Computed values

formula, symmetry, case, theory, result, observed
Sr2H4SeS3, Cm, -, PBE0, calculated E_g^dir 5.210 eV, -
Mg2Te3Zn, Cc, -, ωB97X, calculated E_g^dir 7.000 eV, -
CuGaI4, I-4, at 1 GPa, r²SCAN, calculated E_g^dir 2.075 eV, -
pyrite iron disulphide, Pa-3, -, HSE06, calculated E_g^dir 2.303 eV, -
HgK2SSe3Sn, Cm, -, LDA, calculated E_g^dir 0.572 eV, -
Al2As3In2P, Cm, same cell size and shape as Ga2Al2PAs3, N12-SX, calculated E_g^dir 1.806 eV, -
As5BIn4, Imm2, -, HSE06, calculated E_g^dir 0.364 eV; hole eff. mass (directional harmonic avg.) 0.063 m0, -
AsCo2SbSe2, P21, -, HSE06, calculated E_g^dir 1.474 eV, -
aluminium nitride (AlN), P63/mmc, -, PBEsol+D3(BJ), calculated E_g^dir 5.151 eV, "AlN (F-43m): smallest direct gap = 5.93 eV (film, spectroscopic ellipsometry)"
Al3PAs2, P3m1, +2% uniaxial strain along [1-100], rev-vdW-DF2, calculated E_g^dir 2.004 eV, -
Ca3CdO4, Pmmm, -, HSE06, calculated E_g^dir 4.231 eV, -
InKS2, I-4m2, -, r²SCANh, calculated E_g^dir 2.846 eV, -